How well do first-principles methods describe C3H6N7NaO2 (C2/c)?

Volume. Calculations give 9.89 Å³/atom with r²SCAN+rVV10. Experiment gives 10.37 Å³/atom (150 K, diffraction).